First-principles data

Measurements on AlCl3 (C2/m) find a formation enthalpy of -705.5 kJ/mol (298 K, Kubaschewski thermochemical tables). Within BLYP, monoclinic aluminum chloride (space group C2/m) (remark: it relaxed far from the starting structure) is found to have a formation energy of -1.60 eV/atom.
When Fe2BP3O12 (P63/m) is measured, a = 8.035, c = 7.416 Å (293 K, diffraction). hexagonal Fe2BP3O12 (space group P6_3/m) was studied in DFT (PBE), where its lattice constant a equals 8.150 Å and its lattice constant c equals 7.534 Å.
Experiment gives SrH2 (Pnma) a formation enthalpy of -42.3 kcal/mol (distorted PbCl2 type). Within vdW-DF2, orthorhombic strontium hydride is found to have a formation energy of -0.71 eV/atom.
In experiments on VCuRb2S4 (Fddd), the volume is 26.55 Å³/atom (293 K, diffraction). orthorhombic VCuRb2S4 (space group Fddd) was studied in BLYP, where its volume equals 30.1 Å³/atom.
When RhAs3 (Im-3) is measured, a = 8.443 Å (skutterudite, 298 K). skutterudite rhodium triarsenide was studied in MS2, where its lattice constant a equals 8.437 Å.
As measured, Sm2Ti2O5S2 (I4/mmm) has a volume of 15.22 Å³/atom (diffraction). Sm2Ti2O5S2 (space group I4/mmm) was studied in MS2, where its volume equals 15.2 Å³/atom.
Experiment gives CrCl2 (Pnnm) a formation enthalpy of -97 kcal/mol (298 K). orthorhombic chromium(II) chloride (space group Pnnm) (geometry: r2SCAN+U) was studied in RPA (remark: from antiferromagnetic bcc Cr and Cl₂ molecules), where its formation energy equals -1.33 eV/atom.
When CoSb3 (Im-3) is measured, the formation enthalpy is -67 kJ/mol, or -0.174 eV/atom (skutterudite). skutterudite cobalt triantimonide was studied in HSE06, corrected for spin-orbit coupling, where its formation energy equals -0.12 eV/atom.
In the lab, Tm (P63/mmc) shows an ordered moment of 7 μB (hexagonal, for Tm, neutron diffraction). hcp thulium (space group P6_3/mmc) was studied in rVV10 (remark: 4f moments left out), where its spin moment of Tm equals 0.00 μB.
rhombohedral indium hydroxide (space group R-3) was studied in BLYP, where its volume equals 9.8 Å³/atom.
As measured, FeBr2 (P-3m1) has a formation enthalpy of -249.8 kJ/mol (298 K). Within DFT (PBEsol), trigonal iron(II) bromide (space group P-3m1) is found to have a formation energy of -0.38 eV/atom.
Within PBE+D3, HfPtSn (space group F-43m) is found to have a formation energy of -0.94 eV/atom.
Within BEEF-vdW, gamma-silver tungstate (space group Fd-3m) is found to have a volume of 15.7 Å³/atom.
In experiments on ThO2 (Fm-3m), the band gap is 5.4 eV (fluorite (cubic), single crystal, spectroscopic ellipsometry). Within LC-ωPBE, cubic thorium dioxide (space group Fm-3m) (at the r2SCAN geometry) is found to have a calculated least direct gap of 11.66 eV.
As measured, ZnTm (Pm-3m) has a shear modulus of 38.1 GPa (single crystal, 300 K, Hill average of measured single-crystal elastic constants), a Young's modulus of 97 GPa (single crystal, 300 K, Hill average of measured single-crystal elastic constants), a Poisson's ratio of 0.27 (single crystal, 300 K, Hill average of measured single-crystal elastic constants), a C11 of 103.03 GPa (300 K) and a C12 of 55.2 GPa (at 300 K). cubic ZnTm (space group Pm-3m) was studied in vdW-DF-cx, where its isotropic shear modulus equals 36.5 GPa, its isotropic Young's modulus equals 93.6 GPa, its isotropic Poisson's ratio equals 0.283, its elastic constant C11 equals 101 GPa, its elastic constant C12 equals 57.1 GPa and its elastic constant C13 equals 57.1 GPa.
Experimentally, In2Li2SiS6 (Cc) has a band gap of 3.61 eV. monoclinic In2Li2SiS6 (space group Cc) (at the r2SCAN geometry) was studied in HSE06 with spin-orbit coupling, where its calculated band gap equals 3.26 eV.
As measured, GaS (P63/mmc) has a smallest direct gap of 3.05 eV (hexagonal). Within r²SCAN0, beta-gallium(II) sulfide (using the r2SCAN-rVV10 relaxed structure) is found to have a calculated least direct gap of 3.73 eV.
Within optB88-vdW, cubic lanthanum dihydride is found to have a magnetic moment of 0.00 μB/atom.
Within RPBE, L21 AlHfNi2 is found to have a volume of 14.5 Å³/atom.
Experiment gives EuF2 (Fm-3m) a zone-centre TO phonon of 203 cm⁻¹ (fluorite, 80 K). Within PBE0, cubic europium(II) fluoride (space group Fm-3m) is found to have a TO phonon at Γ of 179 cm⁻¹.
When NiMn (P4/mmm) is measured, the volume is 11.89 Å³/atom (diffraction). Within DFT (LDA), tetragonal NiMn (space group P4/mmm) is found to have a volume of 10.5 Å³/atom.
Measurements on CsNO3 (P31) find a formation enthalpy of -506 kJ/mol, or -1.05 eV/atom (298 K). Within PET-OMATPES (a learned potential that was trained on r²SCAN), at its own relaxed structure and not DFT's, trigonal cesium nitrate is found to have a formation energy of -1.03 eV/atom.
Experiment gives Ba5Ta4O15 (P-3m1) a band gap of 4.06 eV (undoped). Ba5Ta4O15 (space group P-3m1) (on the r2SCAN structure) was studied in r²SCAN with independent particles and HSE06's gap, where absorption reaches 1 per μm, where its calculated optical gap equals 4.98 eV.
In the lab, KCuF3 (I4/mcm) shows a = 5.863, c = 7.847 Å (diffraction). perovskite potassium copper fluoride (space group I4/mcm) was studied in BEEF-vdW, where its lattice constant a equals 6.103 Å and its lattice constant c equals 7.997 Å.
In the lab, IrSi (Pnma) shows a volume of 13.99 Å³/atom (diffraction). MnP-type iridium monosilicide (space group Pnma) was studied in r²SCAN+D4, where its volume equals 14.0 Å³/atom.
arcanite (potassium sulfate) was studied in revPBE+D3, where its highest phonon at Γ with LO-TO splitting equals 1142 cm⁻¹.
orthorhombic Mn3B4 (space group Immm) was studied in BEEF-vdW, where its magnetic moment equals 0.32 μB/atom.
Experiment gives RbI (Fm-3m) a band gap of 6.1 eV (rocksalt). rock-salt RbI (space group Fm-3m) (on the r2SCAN+rVV10 structure) was studied in G₀W₀@r²SCAN, where its calculated least direct gap equals 6.51 eV.
Heusler Rh2MnSn (space group Fm-3m) was studied in vdW-DF2, where its spin moment of Rh equals 0.00 μB and its spin moment of Mn equals 3.81 μB.
When Ca2N (R-3m) is measured, the bulk modulus is 48.9 GPa (powder, synchrotron XRD in a diamond anvil cell without pressure medium). Within r²SCAN+rVV10, Reuss's bound at 300 K, rhombohedral dicalcium nitride (space group R-3m) is found to have a bulk modulus of 33 GPa.
Within OFR2, filled skutterudite Fe4CeP12 is found to have an isotropic shear modulus of 139 GPa, an isotropic Young's modulus of 327 GPa, an isotropic Poisson's ratio of 0.173, an elastic constant C11 of 367 GPa, an elastic constant C12 of 66.2 GPa and an elastic constant C13 of 66.2 GPa.
Experiment gives NiSO4·H2O (C2/c) a = 6.829, b = 7.605, c = 7.463 Å (monoclinic kieserite type (alpha), single crystal, 293 K, C2/c setting, single-crystal XRD, on the paper's own axes). NiSO4·H2O (space group C2/c) was studied in r²SCAN+D4, where its lattice constant a equals 6.740 Å, its lattice constant b equals 7.630 Å, its lattice constant c equals 7.358 Å and its cell angle β equals 117.18 degrees.